Computed values

We ran DD-r2SCANH on M-YTaO4 in C2/c and found that its calculated largest spacing between adjacent energy levels near the Fermi level is 6.452 eV and its calculated ε(lowest unoccupied) − ε(highest occupied) is 6.452 eV. In the lab, it shows a band gap of 5.0 eV (transmittance).

We ran DD-RSH-CAM on ferroelectric alpha-potassium tetrabromozincate and found that its calculated largest spacing between adjacent energy levels near the Fermi level is 6.966 eV and its calculated ε(lowest unoccupied) − ε(highest occupied) is 6.966 eV.

When B1 lead sulfide is calculated with SCAN+rVV10, the calculated largest spacing between adjacent energy levels near the Fermi level is 0.561 eV and the calculated ε(lowest unoccupied) − ε(highest occupied) is 0.561 eV. When it is measured, the band gap is 0.41 eV (cubic, 298 K).

We ran DD-RSH-CAM on Na3InCl6 in R-3 and found that its calculated largest spacing between adjacent energy levels near the Fermi level is 7.118 eV and its calculated ε(lowest unoccupied) − ε(highest occupied) is 7.118 eV.

When substitutional Cs on the K site in KHO in P2$_{1}$/c (site fraction 1/24) is calculated with r2SCAN meta-GGA, the calculated largest spacing between adjacent energy levels near the Fermi level is 4.540 eV and the calculated ε(lowest unoccupied) − ε(highest occupied) is 4.540 eV.

We ran HSE06 hybrid DFT on substitutional Sb on the P site in hexagonal bismuth phosphate in P3$_{1}$21 (site fraction 1/6) and found that its calculated largest spacing between adjacent energy levels near the Fermi level is 4.427 eV and its calculated ε(lowest unoccupied) − ε(highest occupied) is 4.427 eV. Measurements on undoped BiPO4 (phase not stated) find an optical gap of 4.2 eV (Tauc-type extrapolation, hydrothermal powder, UV-Vis diffuse reflectance).

When CsPS$_{3}$ in Immm is calculated with HISS, the calculated largest spacing between adjacent energy levels near the Fermi level is 3.527 eV and the calculated ε(lowest unoccupied) − ε(highest occupied) is 3.527 eV.

When YTiSi2O7 in C2 is calculated with mBJ, the calculated largest spacing between adjacent energy levels near the Fermi level is 2.754 eV and the calculated ε(lowest unoccupied) − ε(highest occupied) is 2.652 eV.

When Cd2Hg3ZnS6 in P3m1 is calculated with PBE0, the calculated largest spacing between adjacent energy levels near the Fermi level is 1.797 eV and the calculated ε(lowest unoccupied) − ε(highest occupied) is 1.797 eV.

We ran HSE06 hybrid DFT on substitutional As on the S site (next to 2 Mo and 1 W) in WMo$_{3}$S$_{4}$Se$_{4}$ in Imm2 (dopant: As, 12.5%) (remark: doubtful: the k-mesh, or the interpolation on it, may be too coarse) and found that its calculated largest spacing between adjacent energy levels near the Fermi level is 0.675 eV, its total spin magnetic moment of the cell is 0.250 Bohr magnetons and its maximum atom-resolved spin moment is 0.044 Bohr magnetons.

When a neutral H interstitial defect in BaTi$_{2}$AlO$_{6}$ in Cm (30-atom supercell) is calculated with HSE12, the calculated largest spacing between adjacent energy levels near the Fermi level is 1.198 eV, the calculated ε(lowest unoccupied) − ε(highest occupied) is 0.000 eV, the total spin magnetic moment of the cell is 2 Bohr magnetons and the maximum atom-resolved spin moment is 0.878 Bohr magnetons.

When Pb substituting for Tl in Na2AgTlCl6 in R3 (1 in 4) is calculated with DD-r2SCANH, the calculated largest spacing between adjacent energy levels near the Fermi level is 2.196 eV and the maximum atom-resolved spin moment is 0.122 Bohr magnetons.

When substitutional Tl on the Zn site in IGZO in R3m (site fraction 1/4) is calculated with r2SCAN meta-GGA, the calculated largest spacing between adjacent energy levels near the Fermi level is 1.262 eV and the calculated ε(lowest unoccupied) − ε(highest occupied) is 0.000 eV. Experiment gives undoped InGaZnO4 (R-3m) a band gap of 3.5 eV (single crystal).

We ran HSE06 hybrid DFT on a neutral vacancy on the K sublattice (14-fold site) in K$_{5}$AgO$_{2}$Cl$_{2}$ in Cmmm (30-atom supercell) and found that its calculated largest spacing between adjacent energy levels near the Fermi level is 2.648 eV, its total spin magnetic moment of the cell is 1 Bohr magnetons and its maximum atom-resolved spin moment is 0.247 Bohr magnetons.

We ran r2SCANh on chalcopyrite MgSiP2 in I-42d and found that its calculated largest spacing between adjacent energy levels near the Fermi level is 2.096 eV and its calculated ε(lowest unoccupied) − ε(highest occupied) is 2.096 eV. As measured, MgSiP2 (I-42d) has a band gap of 2.03 eV (chalcopyrite).

We ran HSE06 hybrid DFT on ScAl$_{5}$N$_{6}$ in P3m1 and found that its calculated largest spacing between adjacent energy levels near the Fermi level is 4.345 eV and its calculated ε(lowest unoccupied) − ε(highest occupied) is 4.345 eV.

When Ga6AlP5As2 in Cm is calculated with optPBE-vdW, the calculated largest spacing between adjacent energy levels near the Fermi level is 1.425 eV and the calculated ε(lowest unoccupied) − ε(highest occupied) is 1.425 eV.

We ran r2SCAN0 on a neutral vacancy on the S sublattice (site 1 of 4) in wurtz-kesterite Li$_{2}$CoSnS$_{4}$ (32-atom supercell) and found that its calculated largest spacing between adjacent energy levels near the Fermi level is 3.565 eV, its calculated ε(lowest unoccupied) − ε(highest occupied) is 3.565 eV, its total spin magnetic moment of the cell is 12 Bohr magnetons and its maximum atom-resolved spin moment is 2.654 Bohr magnetons. When undoped Li2CoSnS4 (monoclinic, Pc) is measured, the band gap is 2.42 eV.

When substitutional Pb on the Na site in CsKNa$_{2}$Te$_{2}$ in C2/m (site fraction 1/8) is calculated with vdW-DF2, the calculated largest spacing between adjacent energy levels near the Fermi level is 1.058 eV and the calculated ε(lowest unoccupied) − ε(highest occupied) is 0.356 eV.

We ran DD-r2SCANH on SrBiFeTiO6 in R3 (remark: not the ground state) and found that its calculated largest spacing between adjacent energy levels near the Fermi level is 3.424 eV, its calculated ε(lowest unoccupied) − ε(highest occupied) is 3.424 eV and its maximum atom-resolved spin moment is 4.130 Bohr magnetons.

When Na$_{2}$ZnGeO$_{4}$ in Pc is calculated with LAK, the calculated largest spacing between adjacent energy levels near the Fermi level is 3.332 eV and the calculated ε(lowest unoccupied) − ε(highest occupied) is 3.332 eV.

We ran HSE06 hybrid DFT on Hf substituting for Ni in Ni2GeO4 in Fd-3m (1 in 8) (remark: doubtful: the moment doesn't fit the electron count, so bands are partly filled on this k-mesh) and found that its calculated largest spacing between adjacent energy levels near the Fermi level is 1.706 eV, its calculated ε(lowest unoccupied) − ε(highest occupied) is 0.000 eV, its total spin magnetic moment of the cell is 12.5 Bohr magnetons and its maximum atom-resolved spin moment is 1.726 Bohr magnetons.

We ran B1WC on TlSn2Br5 in Fmmm and found that its calculated largest spacing between adjacent energy levels near the Fermi level is 3.161 eV and its calculated ε(lowest unoccupied) − ε(highest occupied) is 3.161 eV.

We ran HSE06 hybrid DFT on double perovskite Cs2NaFeCl6 in Fm-3m and found that its calculated largest spacing between adjacent energy levels near the Fermi level is 3.089 eV, its calculated ε(lowest unoccupied) − ε(highest occupied) is 3.089 eV and its maximum atom-resolved spin moment is 4.197 Bohr magnetons. Measurements on Cs2NaFeCl6 (Fm-3m) find a band gap of 2.07 eV and an ordered moment of 3.4 μB (for Fe, 1.5 K, neutron powder diffraction).

When a neutral Ga self-interstitial in silver gallium telluride in P$\bar{4}$m2 (32-atom supercell) is calculated with HSE06 hybrid DFT, the calculated largest spacing between adjacent energy levels near the Fermi level is 0.479 eV and the calculated ε(lowest unoccupied) − ε(highest occupied) is 0.000 eV. As measured, undoped AgGaTe2 (chalcopyrite, I-42d) has a band gap of 1.32 eV (298 K, direct).

When substitutional Au on the Si site in CdI2-type silicon disulfide (site fraction 1/9) is calculated with vdW-DF2, the calculated largest spacing between adjacent energy levels near the Fermi level is 0.865 eV and the calculated ε(lowest unoccupied) − ε(highest occupied) is 0.000 eV.

When a neutral Cu interstitial defect in Ba$_{2}$TiSnO$_{6}$ in Amm2 (30-atom supercell) is calculated with DFT (PBEsol) (remark: doubtful), the calculated largest spacing between adjacent energy levels near the Fermi level is 1.212 eV.

We ran HSE06 hybrid DFT on a neutral Zn self-interstitial in SrZn$_{2}$P$_{2}$ in P$\bar{3}$m1 (30-atom supercell) and found that its calculated largest spacing between adjacent energy levels near the Fermi level is 0.367 eV and its calculated ε(lowest unoccupied) − ε(highest occupied) is 0.000 eV. Measurements on SrZn2P2 (P-3m1) find an optical gap of 1.7 eV (an indirect gap, at an unstated temperature, from a diffuse-reflectance Tauc plot, on a powder).

When substitutional Hf on the Sn site in CZTS in I$\bar{4}$2m (dopant: Hf, 12.5%) is calculated with revPBE0 (remark: doubtful: the k-mesh, or the interpolation on it, may be too coarse), the calculated largest spacing between adjacent energy levels near the Fermi level is 2.185 eV and the calculated ε(lowest unoccupied) − ε(highest occupied) is 2.185 eV.

We ran r2SCAN+rVV10 on Ca substituting for Cd in CdAs2 in I4122 (1 in 16) and found that its calculated largest spacing between adjacent energy levels near the Fermi level is 0.710 eV and its calculated ε(lowest unoccupied) − ε(highest occupied) is 0.710 eV. When undoped CdAs2 (I4122) is measured, the band gap is 1.0 eV (298 K).

When Y3CuGeSe7 in P63 is calculated with DD-r2SCANH, the calculated largest spacing between adjacent energy levels near the Fermi level is 2.221 eV and the calculated ε(lowest unoccupied) − ε(highest occupied) is 2.221 eV.

When substitutional O on the S site (site 1 of 2) in Ag$_{2}$HgSnS$_{3}$Se in Cm (site fraction 1/12) is calculated with HSE06 hybrid DFT, the calculated largest spacing between adjacent energy levels near the Fermi level is 0.702 eV and the calculated ε(lowest unoccupied) − ε(highest occupied) is 0.702 eV.